First-principles data

compound, space group, system, theory, remark, result, measured
wurtzite-derived ZnSiN2, -, "(100) surface, 13.1 Å film", LDA, doubtful: it includes the strain energy of another functional's geometry, surface energy 2.46 J/m², -
ScHf2C3 (scandium hafnium carbide), P-3m1, "neutral Va_Sc center, 24-atom cell, from the pure elements", PET-OMAD-S (machine-learned potential), -, defect formation energy 8.51 eV, -
HgZn2SeTe2, Imm2, "(100) surface, 6.4 Å film", PBE, -, electron affinity 3.81 eV, -
Mg2CaSn2S5 (magnesium calcium tin sulfide), I4/mmm, "(100) surface, 6.0 Å film", PET-MAD-S 1.6 (machine-learned potential), -, surface energy 0.78 J/m², -
Ba2BiTaO6, C2/m, "(010) surface, 9.1 Å film", PBE, -, electron affinity 3.46 eV, -
Ni3S4 (nickel sulfide), I4_1/amd, "neutral Ni_S center, 28-atom cell", LDA, -, density of states within about 0.4 eV of the Fermi level 0.624 states/eV per atom, -
SnW2MoS8 (tin tungsten molybdenum sulfide), P3m1, "neutral Va_S center (site 6 of 8), 36-atom cell", PBE, -, density of states within about 0.4 eV of the Fermi level 0.169 states/eV per atom, -
ZrPt2Se2S4, -, sheet, LDA, doubtful: it includes the strain energy of another functional's geometry, energy of mixing from Zr3Se2S4 and Pt3Se2S4 as such sheets 52.00 meV/atom, -
In2AlGa3N6, Cm, -, SCAN, -, energy of mixing from InGa2N3 and InAl2N3 in the Cm structure -0.262 meV/atom, -
KAlTi2O6 (potassium aluminum titanium oxide), Amm2, "(110) surface, 4.3 Å film", PBEsol, -, electron affinity 3.09 eV, -
β-Ag2Se, -, "Bi_Se center, 1 in 8", PBE, -, substitution energy 0.85 eV, -
In4AsP3, P-43m, -, PBEsol, -, volume 26.1 Å³ per atom, -
NaLi3S2 (sodium lithium sulfide), Fd-3m, "neutral S_i center, 24-atom cell, from the pure elements", PBEsol, doubtful: it includes the strain energy of another functional's geometry, defect formation energy 2.37 eV, -
A15 Mo3Os, -, -, r²SCAN, -, density of states within about 0.4 eV of the Fermi level 0.926 states/eV per atom, -
strontiofluorite (SrF2), -, "(111) surface, 10.0 Å film", PBEsol, -, electron affinity 1.28 eV, -
AlH3 (aluminum hydride), R-3c, "(11-20) surface, 4.4 Å film", HSE06, -, theoretical band gap 4.16 eV, "bulk AlH3 (R-3c): optical gap = 3.72 eV (powder, UV-vis diffuse reflectance absorption edge)"
trigonal Te, -, "(0001) surface, 9.9 Å film", r2SCAN+D4, doubtful: it includes the strain energy of another functional's geometry, surface energy 0.47 J/m², -
SnSiGe2O8, C2, -, PBEsol, -, longitudinal speed of sound in a polycrystal 3.246 km/s; transverse speed of sound in a polycrystal 2.262 km/s; elastic Debye temperature 294.6 K, -
WGeSi, Cmcm, "(001) surface, 11.6 Å film", PBE, -, work function 4.37 eV, -
LaAlTe3 (lanthanum aluminum telluride), I-4m2, "(100) surface, 6.6 Å film", PET-MAD-S 1.6 (machine-learned potential), -, surface energy 0.62 J/m², -
layered hexagonal AlN, P63/mmc, "(10-10) surface, 11.5 Å film", CHGNet 0.3.0 (machine-learned potential), -, surface energy 1.37 J/m², -
intermetallic Ag3Cu3In2, Pmm2, "Mg_In center (next to 4 Ag, 2 Cu and 6 In), 12.5% Mg", PBE, -, density of states within about 0.4 eV of the Fermi level 0.287 states/eV per atom, -
Mo2SeTe3, P-3m1, "neutral O_i center, 36-atom cell, from the pure elements", LDA, doubtful: it includes the strain energy of another functional's geometry, defect formation energy -1.33 eV, -
intermetallic Ni3Sn4, C2/m, "(110) surface, 3.9 Å film", PBE, -, mean distance to the nearest neighbour 2.540 Å; distance between the film's outermost nuclei 2.765 Å; shortest distance between two atoms 2.473 Å, -